According to HSE06, monoclinic Mg2C3 (C2/m, monoclinic) (+2.4% uniaxial strain along [001]) has a lattice constant a of 4.744 Å, a lattice constant b of 4.647 Å, a lattice constant c of 5.129 Å, a density of 2.579 g/cm³, a mean distance to the nearest neighbour of 1.690 Å and a shortest distance from C to its first shell of neighbours of 1.320 Å. Measurements on Mg2C3 (C2/m) find a = 4.831, b = 4.7 Å (synchrotron powder X-ray diffraction, on the paper's own axes). Measurements on unstrained Mg2C3 (β, monoclinic, C2/m) find a density of 2.58 g/cm³.